Simulation summary

Crystal; Space group; Functional; Remark; Result; experiment
ordered PtBr₀.₅Cl₀.₅; R3m; r²SCAN+rVV10; -; volume per atom 20.8 Å3/atom; -
Al₄AgPtY₂; Amm2; r²SCAN; -; "interband ε2 at 0.5 eV 24; interband ε2 at 0.75 eV 21; interband ε2 at 1 eV 27; interband ε2 at 1.25 eV 32; interband ε2 at 1.5 eV 28; interband ε2 at 2 eV 23"; -
Ga₃InCa; Pmn2₁; r²SCAN; -; "Drude plasma frequency 3.73 eV; rms electron group velocity at EF 8.01 ×10⁵ m/s; ρ0 × λ 29.8 ×10⁻¹⁶ Ω m²; plasma frequency along the direction where it is lowest 3.27 eV; max. plasma freq. 4.41 eV; best-axis ρλ 23.0 ×10⁻¹⁶ Ω m²"; -
Ag₃CaSr; Cmcm; r²SCAN; -; "average volume of strontium atoms by Bader partitioning 20.6 Å^3; average volume of calcium atoms by Bader partitioning 16.4 Å^3; average volume of silver atoms by Bader partitioning 32.3 Å^3"; -
Nb₄Ti₃BaO₁₇; Cmcm; r²SCAN; -; crystal density 4.86 g/cc; -
UTlCl₆; C2/m; r²SCAN+rVV10; -; largest sphere-integrated spin magnetic moment 1.09 μB; -
SnAl₄Ag₃Ca₂; P4̄m2; r²SCAN; -; "Drude plasma frequency 5.06 eV; rms electron group velocity at EF 7.50 ×10⁵ m/s; ρ0 × λ 15.0 ×10⁻¹⁶ Ω m²; plasma frequency along the direction where it is lowest 4.13 eV; max. plasma freq. 5.46 eV; best-axis ρλ 12.9 ×10⁻¹⁶ Ω m²"; -
MoHgCsCl₆; P312; r²SCAN+U+rVV10; -; formation energy from the elements -1.35 eV atom⁻¹; -
SnZrK₂Se₄; P2/m; r²SCAN+rVV10; -; "elastic stiffness C11 89.3 GPa; elastic stiffness C12 21.0 GPa; elastic stiffness C13 23.4 GPa; elastic stiffness C22 80.3 GPa; elastic stiffness C23 23.6 GPa; elastic stiffness C33 62.5 GPa"; -
NiCo₆La₁₂; Im3̄; r²SCAN + spin-orbit coupling; -; "MAE per unit volume 0.058 MJ/m³; magnetocrystalline anisotropy energy 0.031 meV per magnetic atom"; -
Al₃CuPd₂Hf₃; P6̄2m; r²SCAN; -; "colour parameter L* 80; a* value 3; colour coordinate b* 0.00; C*ab 3"; -
Sr3GdCoO6; R-3c; r²SCAN+U; -; volume per atom 13.9 Å3/atom; -
MoFr₂Cl₆; Fm3̄m; r²SCAN+U+rVV10; -; volume per atom 30.8 Å3/atom; -
POF; Pna2₁; r²SCAN+rVV10; -; splitting of the top two valence bands 0.00 eV; -
Cu₃Se₂O₆Cl₂; C2/m; r²SCAN+rVV10; -; elastic stiffness C46 -3.9 GPa; -
Ba3Ga2Bi4; C2/c; r²SCAN+rVV10; -; "energy above the convex hull 78 meV atom⁻¹; cohesive energy Ec 3.28 eV atom⁻¹; crystal density 6.79 g/cc; ΔHf (incl. SOC) -0.722 eV atom⁻¹"; -
YFeCo; Imma; r²SCAN; -; "Y-site Vzz -2.04 ×10²¹ V/m²; electric field gradient asymmetry η at the yttrium nucleus 0.64; Fe-site Vzz -3.52 ×10²¹ V/m²; electric field gradient asymmetry η at the iron nucleus 0.33; Co-site Vzz -3.74 ×10²¹ V/m²; electric field gradient asymmetry η at the cobalt nucleus 0.78"; -
Al₂Ti₂Mg; P4/mbm; r²SCAN; -; "Drude plasma frequency 1.94 eV; rms electron group velocity at EF 1.63 ×10⁵ m/s; ρ0 × λ 23.7 ×10⁻¹⁶ Ω m²; plasma frequency along the direction where it is lowest 1.55 eV; max. plasma freq. 2.56 eV; best-axis ρλ 15.1 ×10⁻¹⁶ Ω m²"; -
CrHP2O7·7H2O; P-1; r²SCAN+U+rVV10; -; hole mass mh at 4 degrees from [11̄1] 13 m_e; -
Ca2V2O7; P-1; GW (G0W0 from r²SCAN); -; "computed Eg (direct) 5.20 eV; quasiparticle renormalization factor Z at the VBM 0.74; QP weight at the CBM 0.73"; band gap = 2.67 eV (powder, UV-visible absorption edge)
Mo₂La₂Si₂C; C2/m; r²SCAN; -; "Drude plasma frequency 1.79 eV; rms electron group velocity at EF 3.42 ×10⁵ m/s; ρ0 × λ 59.5 ×10⁻¹⁶ Ω m²; plasma frequency along the direction where it is lowest 1.40 eV; max. plasma freq. 2.12 eV; best-axis ρλ 44.7 ×10⁻¹⁶ Ω m²"; -
RuU₂C₂; I4/mmm; r²SCAN; -; "colour parameter L* 78; a* value 0.00; colour coordinate b* 0.00; C*ab 0.00"; -
HfTlLiF₆; P3̄1c; r²SCAN; -; splitting of the top two valence bands 0.33 eV; -
CaRh6GeAs3; P-6m2; r²SCAN; -; "Ca-site Vzz -0.83 ×10²¹ V/m²; electric field gradient asymmetry η at the calcium nucleus 0.00; unsigned quadrupole coupling constant (QCC) of Ca 0.823 MHz; position of the highest-frequency peak in the calcium NQR spectrum 0.176 MHz; Ge-site Vzz -1.23 ×10²¹ V/m²; electric field gradient asymmetry η at the germanium nucleus 0.00"; -
Al₂Ta₃N; P4₁32; r²SCAN; metallic, and in good metals electrons carry most of the heat; "B/G ratio 1.72; vl 5.84 km s⁻¹; transverse acoustic velocity 3.35 km s⁻¹; Debye velocity 3.72 km s⁻¹; Debye temperature TD 456 K; glass limit of κ_lat 1.2 W/(m K)"; -
GaTi₆Sb₂; P6̄2m; r²SCAN; -; "elastic stiffness C11 216 GPa; elastic stiffness C12 92.1 GPa; elastic stiffness C13 89.6 GPa; elastic stiffness C33 139 GPa; elastic stiffness C44 68.6 GPa"; -
NpSr₂Tl₃S₆; C2/m; HSE; -; computed Eg (direct) 1.44 eV; -
PtMg₃Y; P2₁/m; r²SCAN; -; elastic stiffness C46 5.5 GPa; -
ScAgRa₂O₄; P4/mmm; r²SCAN; -; "average Bader charge of Ag 0.30 e; average Bader charge of Ra 1.55 e; average Bader charge of Sc 2.07 e; average Bader charge of O -1.37 e"; -
Nb₃Mg₅La₇BaO₂₄; P1; HSE; -; computed Eg (with SOC) 4.71 eV; -
Ir₂Ca₂O₇; Fd3̄m; r²SCAN; -; "Drude plasma frequency 2.23 eV; rms electron group velocity at EF 2.35 ×10⁵ m/s; ρ0 × λ 24.5 ×10⁻¹⁶ Ω m²; transport spin polarization Pt -31 %"; -
Cs₃VO₈C; Cm; r²SCAN; -; "O 2p orbital occupancy per atom 4.6; centroid of the occupied O 2p PDOS (E_VBM = 0) -3.48 eV"; -